Simulation summary

According to B3PW91, trigonal Ga₄Al₄Se₇S (P3m1) (at 3 GPa) has a calculated smallest direct gap of 2.420 eV.
According to DFT (PBEsol), hexagonal Hf₂Zr₂C₂SeS (P6̄m2) (P-6m2 order with 32% unlike pairs) has a volume of 15 Å³/atom.
At the HSE06+D3 level, monoclinic Sc₄S₂TeSeCl₄ (Cm) shows a mean distance from the Sc site to its 6 nearest neighbours of 2.626 Å.
At the PET-OMAD-S (machine-learned potential) level, cubic dimagnesium silicide (Fm3̄m) shows a formation energy of -0.2 eV/atom. As measured, it has a formation enthalpy of -67 kJ/mol.
According to DFT (PBEsol), tetragonal Sr₂Ca₂Bi₂Se (I4/mmm) has a formation energy of -1.2 eV/atom.
According to BLYP, monoclinic LaLuH₂O₂S₂ (Pm) (remark: doubtful: it includes the strain energy of another functional's geometry) has a formation energy of -2.1 eV/atom.
At the LAK level, AgSnBi2Te4 (P2/m) (remark: doubtful: it includes the strain energy of another functional's geometry) shows a formation energy of 0.0 eV/atom.
At the DFT (PBEsol) level, orthorhombic AuHg₂InS₄ (Pmn2₁) shows a volume of 24 Å³/atom.
According to DFT (PBEsol), trigonal LaHfNbO₆ (P312) has a shear modulus (Hill average) of 55.56 GPa, a Young's modulus (Hill average) of 147.4 GPa, an elastic constant C11 of 275.2 GPa, an elastic constant C12 of 142.3 GPa and an elastic constant C13 of 95.71 GPa.
According to DFT (PBEsol), Pt4Fe4Ga (I4/mmm) has a bulk modulus of 217 GPa.
According to LAK, trigonal HfNbSi₂C₄ (P3m1) has a density of states within about 0.2 eV of the Fermi level of 0.350 states/eV per atom.
At the G0W0+BSE level, COS (R3m) shows a binding energy of the lowest direct exciton of 4.194 eV, an energy of the lowest bright exciton of 7.575 eV and a refractive index at 589 nm with excitons of 1.580. In the lab, COS (R3m) shows a refractive index of 1.574 (film, at 670 nm, 50 K, two-angle laser interferometry).
According to DFT (PBEsol), monoclinic LaPtAl (C2/m) (on the lattice of LaNiAl) has a density of states within about 0.2 eV of the Fermi level of 0.511 states/eV per atom, a shear modulus (Hill average) of 30.51 GPa, a Young's modulus (Hill average) of 84.30 GPa, a Poisson's ratio (Hill average) of 0.381, a longitudinal speed of sound in a polycrystal of 4.007 km/s and a transverse speed of sound in a polycrystal of 1.754 km/s.
According to DFT (PBEsol), CaAgAs (P63mc) (remark: doubtful: the gap is so narrow that the bands may be crossed or inverted) has a calculated band gap of 0.1 eV.
According to DFT (r2SCAN), Mn3Cu2Ag3 (Immm) (on the lattice of Mn3Cu2Zn3) has a density of states within about 0.2 eV of the Fermi level of 0.445 states/eV per atom, a spin polarisation near the Fermi level of -43.69 % and a largest spin moment on one atom of 3.980 μB.
According to DFT (r2SCAN), monoclinic HfTiMo₂N₂ (Pm) (+2.25% shear strain between [001] and [010]) has a density of states within about 0.2 eV of the Fermi level of 0.428 states/eV per atom, an energy relative to the unstrained cell of 3.269 meV/atom and a shear stress of 3.655 GPa.
At the DFT (PBEsol) level, trigonal BaLuO₆I (P312) shows an electron effective mass of 0.58 m_e.
At the PET-MAD-S 1.6 (machine-learned potential) level, tetragonal Hg₂Be₃S₄Se (I4̄m2) shows a bulk modulus of 76 GPa.
According to hybrid DFT (HSE06), tetragonal CsK₂MnO₄ (I4̄2m) has a volume of 20 Å³/atom.
According to optB88-vdW, monoclinic Ge₂SbTe₂Se (Pm) has a density of states within about 0.4 eV of the Fermi level of 0.262 states/eV per atom.
At the HSE12s level, Nb3VCr2Co2 (Cmmm) (remark: doubtful: it includes the strain energy of another functional's geometry) shows an energy relative to the I4mm order of -26.98 meV/atom.
At the rev-vdW-DF2 level, trigonal K₂TiN₂ (P3̄m1) shows a volume of 18 Å³/atom.
According to hybrid DFT (HSE06), rhombohedral AgTi₄ (R3̄m) (remark: doubtful: it includes the strain energy of another functional's geometry) has a formation energy of 0.1 eV/atom.
According to rVV10, monoclinic OsS₂I₁₂ (C2/m) has a formation energy of -0.3 eV/atom.
According to PET-OMat-S (machine-learned potential), tetragonal MgNi₂Si₃ (I4/mmm) (remark: without LO-TO splitting) has a highest zone-center phonon of 446 cm-1.
According to DFT (r2SCAN), orthorhombic TaOsP (Pnma) has a volume of 14 Å³/atom.
At the LAK level, YZnSbO (P4/nmm) shows a calculated band gap of 0.5 eV.
According to HSE12, tetragonal MnNiAl₂ (P4/mmm) (remark: doubtful; without LO-TO splitting) has a highest zone-center phonon of 317 cm-1.
According to DFT-LDA, K2Ga2O2TeS (Pmm2) (remark: doubtful: it includes the strain energy of another functional's geometry) has a formation energy of -1.2 eV/atom.
According to DFT-LDA, NiPtO3 (R-3) has a magnetic moment of 0.0 μB/atom.
At the r²SCAN-L level, Ta3Mo4 (R3m) (remark: doubtful: it includes the strain energy of another functional's geometry) shows a formation energy of -0.1 eV/atom.
At the vdW-DF-C09 level, rhombohedral CsIrF₆ (R3̄m) (+1.5% uniaxial strain along [0001], other dimensions held) (remark: doubtful: the average over energy may be far from the value at the Fermi level itself, and can even change the other way) shows a density of states within about 0.2 eV of the Fermi level of 0.968 states/eV per atom.